DFT results

Task: estimate the DFT-PBEsol result for ScAuGe in P6_3mc (biaxially strained by -1% in the (0001) plane).
Answer: a-axis length 4.267 Å, unit-cell parameter c 6.840 Å, mass per unit volume 9.685 g/cm^3, average distance from each atom to its closest neighbor 2.641 Å, shortest Sc–neighbor distance in the first coordination shell 2.812 Å and largest Sc–ligand distance in the first coordination shell 3.420 Å
When unstrained ScAuGe (P63mc) is measured, a = 4.308 Å (Guinier powder X-ray diffraction).

Task: estimate the DFT-r2SCAN result for NaNCO in R3m.
Answer: a-axis length 3.561 Å, unit-cell parameter c 15.07 Å, mass per unit volume 1.957 g/cm^3 and average distance from each atom to its closest neighbor 1.504 Å
In the lab, NaNCO (R3m) shows a = 3.576, c = 15.1 Å and a density of 1.937 g/cm³ (F5_1 type).

Q: What does DFT-PBEsol give for wurtzite CdS (at 1 gigapascals)?
A: The a-axis length is 4.109 Å, the unit-cell parameter c is 6.688 Å, the mass per unit volume is 4.906 g/cm^3, the average distance from each atom to its closest neighbor is 2.512 Å, the shortest S–neighbor distance in the first coordination shell is 2.512 Å and the largest S–ligand distance in the first coordination shell is 2.518 Å.
As measured, CdS (greenockite, hexagonal, P63mc) at ambient pressure has a density of 4.82 g/cm³. As measured, CdS (hexagonal, P63mc) at ambient pressure has a = 4.135, c = 6.749 Å.

Task: estimate the DFT-PBEsol result for BaMg2Sb2 in P-3m1 (biaxially strained by +1.6% in the (0001) plane).
Answer: a-axis length 4.838 Å, unit-cell parameter c 7.971 Å, mass per unit volume 4.414 g/cm^3, average distance from each atom to its closest neighbor 3.014 Å, shortest Sb–neighbor distance in the first coordination shell 2.894 Å and largest Sb–ligand distance in the first coordination shell 2.926 Å
Measurements on unstrained BaMg2Sb2 (Al2CaSi2 type, P-3m1) find a = 4.77, c = 8.1 Å (X-ray diffraction) and a density of 4.47 g/cm³ (X-ray density).

Task: estimate the DFT-PBEsol result for hexagonal VB2.
Answer: a-axis length 2.981 Å, unit-cell parameter c 2.988 Å, mass per unit volume 5.242 g/cm^3 and average distance from each atom to its closest neighbor 1.907 Å
As measured, VB2 (P6/mmm) has a = 2.998 Å and a density of 5.05 g/cm³.

Q: What does DFT-PBEsol give for B2NP in P3m1 (+2.4% uniaxial strain along [1-100])?
A: The a-axis length is 2.924 Å, the unit-cell parameter c is 4.845 Å, the mass per unit volume is 3.128 g/cm^3, the average distance from each atom to its closest neighbor is 1.687 Å, the shortest P–neighbor distance in the first coordination shell is 1.851 Å and the largest P–ligand distance in the first coordination shell is 1.971 Å.

Q: What does DFT-PBEsol give for hexagonal La2O2S in P-3m1 (biaxially strained by +1.5% in the (0001) plane)?
A: The a-axis length is 4.076 Å, the unit-cell parameter c is 6.781 Å, the mass per unit volume is 5.819 g/cm^3, the average distance from each atom to its closest neighbor is 2.499 Å, the shortest La–neighbor distance in the first coordination shell is 2.368 Å and the largest La–ligand distance in the first coordination shell is 2.433 Å.
Measurements on unstrained La2O2S (P-3m1) find a density of 5.87 g/cm³ (293 K). Measurements on unstrained La2O2S (hexagonal, P-3m1) find a = 4.052, c = 6.946 Å (powder, XRD Rietveld refinement).

Task: estimate the DFT-PBEsol result for AlB2-type ScB2 in P6/mmm.
Answer: a-axis length 3.127 Å, unit-cell parameter c 3.483 Å, mass per unit volume 3.749 g/cm^3, average distance from each atom to its closest neighbor 2.039 Å, shortest B–neighbor distance in the first coordination shell 1.805 Å and largest B–ligand distance in the first coordination shell 1.805 Å
As measured, it has a = 3.147, c = 3.516 Å (AlB2 type, 298 K) and a density of 3.67 g/cm³ (AlB2 type, 298 K).

Q: What does DFT-PBEsol give for rock salt ZrN in Fm-3m (at 2.5 gigapascals)?
A: The a-axis length is 4.539 Å, the mass per unit volume is 7.476 g/cm^3, the average distance from each atom to its closest neighbor is 2.269 Å, the shortest Zr–neighbor distance in the first coordination shell is 2.269 Å, the largest Zr–ligand distance in the first coordination shell is 2.269 Å and the change in cell volume is -0.907 %.
In the lab, ZrN (B1, Fm-3m) at ambient pressure shows a density of 7.3 g/cm³ (X-ray). In the lab, ZrN (NaCl type, Fm-3m) at ambient pressure shows a = 4.56 Å.

Task: estimate the DFT-PBEsol result for ZnTe in F-43m.
Answer: a-axis length 6.068 Å, mass per unit volume 5.737 g/cm^3, average distance from each atom to its closest neighbor 2.628 Å and mean interatomic distance between tellurium and its 4 nearest neighbouring atoms 2.628 Å
As measured, it has a = 6.101 Å and a density of 5.636 g/cm³ (cubic, single crystal, 298 K).

Q: What does DFT-PBEsol give for A15 Mo3Si?
A: The a-axis length is 4.863 Å, the mass per unit volume is 9.121 g/cm^3 and the average distance from each atom to its closest neighbor is 2.503 Å.
In experiments on it, a = 4.89 Å (cubic) and the density is 8.9 g/cm³ (A15).

Task: estimate the DFT-r2SCAN result for wurtzite SiGe in P6_3mc (biaxially strained by +2.4% in the (0001) plane).
Answer: a-axis length 3.997 Å, unit-cell parameter c 6.417 Å, mass per unit volume 3.768 g/cm^3, average distance from each atom to its closest neighbor 2.422 Å, shortest Ge–neighbor distance in the first coordination shell 2.422 Å and largest Ge–ligand distance in the first coordination shell 2.438 Å